Q: What does PET-OMat-S (machine-learned potential) give for ZnAl2O4 spinel [Fd-3m]?
A: The V/N is 9.8 Å3/atom.
When ZnAl2O4 (Fd-3m) is measured, the volume is 9.46 Å³/atom (diffraction).

Task: estimate the PET-OMAD-S (machine-learned potential) result for perovskite Ti₃AlC (biaxially strained by -0.75% in the (001) plane).
Answer: V/N 14.0 Å3/atom

Task: estimate the PET-OMAD-S (machine-learned potential) result for K3OI [Pm-3m] (at 6 GPa).
Answer: V/N 24.0 Å3/atom
In the lab, K3OI (Pm-3m) at ambient pressure shows a volume of 29.49 Å³/atom (diffraction).

Q: What does DFT (PBEsol) give for M'-type YTaO₄?
A: The V/N is 12.1 Å3/atom.
In experiments on it, the volume is 12.21 Å³/atom (diffraction).